| Compound | Symmetry | System | Method | Atomic volume [Å³/atom] | measured |
|---|---|---|---|---|---|
| PdGa | Pnma | - | HSE | 15 | PdGa (P213): volume = 14.68 Å³/atom (295 K, diffraction) |
| KSe | Immm, No. 71 | - | BLYP | 39 | - |
| NbSiC2 | R3m, No. 160 | - | r2SCAN+SOC | 12 | - |
| Lu2AsBi | R-3m, No. 166 | +1.2% biaxial strain in the (0001) plane | OFR2 | 26 | - |
| AgSbS2 | Pnma, No. 62 | - | SevenNet-0+D3(BJ) (machine-learned potential) | 23 | AgSbS2 (C2/c): volume = 23.17 Å³/atom (diffraction) |
| TaNbMoPd | F-43m, No. 216 | - | mBEEF | 16 | - |
| TaTiSn2C4 | P3m1, No. 156 | - | r2SCAN+rVV10 | 15 | - |
| Ti3Al5 | Fmm2 | - | MACE-MPA-0 (machine-learned potential) | 16 | - |